Computed values

Task: estimate the HSE06 result for a (10-11)-oriented RaCa2As2 surface in P-3m1 (11.2 Å film).
Answer: calculated bandgap energy 1.84 eV

Q: What does LDA give for NiCuSb2 in P-3m1?
A: The volume per atom is 17.6 Å³ per atom.
In experiments on it, the volume is 18.26 Å³/atom (diffraction).

Task: estimate the r2SCAN result for ZrTiPd in P4/mmm.
Answer: formation energy -0.46 eV per atom

Task: estimate the r2SCAN+rVV10 result for a (11-20)-oriented SrNiTeO6 surface in P312 (7.5 Å film) (remark: doubtful: the cells may be in different spin or electronic states, so their differences needn't come from the stated change).
Answer: E_vac − E_CBM 5.89 eV

Task: estimate the PET-OMat-S+D3(BJ) (machine-learned potential) result for a neutral Al-on-As antisite (site 2 of 2) in Al4PAs3 in I-42m (64-atom cell, from the pure elements).
Answer: defect formation enthalpy ΔH_f 3.74 eV

Task: estimate the HSE06 result for Ta substituting for Ca in CaGa4O7 in C2/c (1 in 4) (remark: doubtful: it includes the strain energy of another functional's geometry).
Answer: substitutional energy 6.34 eV

Task: estimate the r2SCAN result for a (100)-oriented tetragonal Rh2CoSb surface (5.9 Å film).
Answer: calculated bandgap energy 0.00 eV

Task: estimate the PET-OMat-S (machine-learned potential) result for a (010)-oriented Mo6Ag surface in Fmmm (8.8 Å film).
Answer: surface energy 2.31 J/m²

Q: What does r2SCAN+SOC give for a neutral Pd vacancy (4-fold site) in Ca2Pd3AuGa4 in P-4m2 (30-atom cell, from the pure elements) (remark: doubtful: it includes the strain energy of another functional's geometry)?
A: The defect formation enthalpy ΔH_f is 1.37 eV.

Q: What does rVV10 give for boron incorporated on the platinum sublattice in 1T-platinum diselenide in P-3m1 (1 in 9)?
A: The density of states within about 0.4 eV of the Fermi energy is 0.261 states/eV per atom.

Task: estimate the HSE06 result for a (001)-oriented SrSnF6 surface in Fm-3m (4.4 Å film).
Answer: calculated bandgap energy 7.70 eV

Q: What does PET-OMat-S (machine-learned potential) give for a (11-20)-oriented Ga4BAs4Sb surface in R3m (5.9 Å film)?
A: The surface energy is 0.35 J/m².

Task: estimate the r2SCAN result for a (110)-oriented WAs surface in I4_1md (5.9 Å film).
Answer: surface energy 1.34 J/m²

Q: What does PET-OMat-S (machine-learned potential) give for HfScNi2Al10 in I4/mmm?
A: The VRH shear modulus G is 61.42 GPa, the Young's modulus (Voigt–Reuss–Hill average) is 153.3 GPa, the max. Γ phonon freq. (computed cell) is 368.3 cm-1, the enthalpy of mixing ΔH_mix from the P4/mmm end members HfNiAl5 and ScNiAl5 is -0.033 meV atom⁻¹, the Poisson's ratio ν_H in the Hill approximation is 0.248 and the polycrystalline longitudinal sound velocity is 6.411 km s⁻¹.

Q: What does r2SCAN give for nitrogen incorporated on the oxygen sublattice (4-fold site) in potassium silver carbonate in Ibca (1 in 12)?
A: The calculated HOMO-LUMO gap is 1.268 eV.

Q: What does PBEsol give for a neutral vacancy on the rhodium sublattice (site 2 of 5) in WRh5 in Amm2 (36-atom cell, W-rich)?
A: The defect formation enthalpy ΔH_f is 2.00 eV.

Q: What does PBEsol give for Zr3Ti2TaN6 in C2/m (remark: without LO-TO splitting)?
A: The highest Γ-point phonon frequency is 569 cm-1.

Q: What does r2SCAN give for the (11-20) surface of TiCo2Al2 in R3m (4.1 Å film) (remark: doubtful)?
A: The work function is 3.97 eV.

Task: estimate the PBEsol+D3(BJ) result for a (001)-oriented LiBeN surface in P2_1/c (7.1 Å film) (remark: doubtful: it includes the strain energy of another functional's geometry).
Answer: surface energy 3.09 J/m²

Q: What does LDA+U give for sulfur incorporated on the oxygen sublattice (5-fold site) in Sr2CrNbO6 in C2/m (1 in 18) (remark: not the ground state)?
A: The total spin moment per cell is 9 μ_B and the largest single-site spin moment (m_max) is 2.739 μ_B.

Task: estimate the HSE06 result for the (100) surface of TiPSe in Immm (10.0 Å film) (remark: doubtful: it includes the strain energy of another functional's geometry).
Answer: surface energy 1.18 J/m²

Q: What does PBEsol give for a (100)-oriented La3GeN surface in P4/mbm (10.5 Å film)?
A: The work function is 2.07 eV.

Task: estimate the SevenNet-l3i5 (machine-learned potential) result for La2CuSn6 in Amm2.
Answer: formation energy -0.48 eV per atom

Task: estimate the PBEsol result for the (11-20) surface of SrHOCl in P63mc (10.3 Å film).
Answer: E_vac − E_CBM 1.53 eV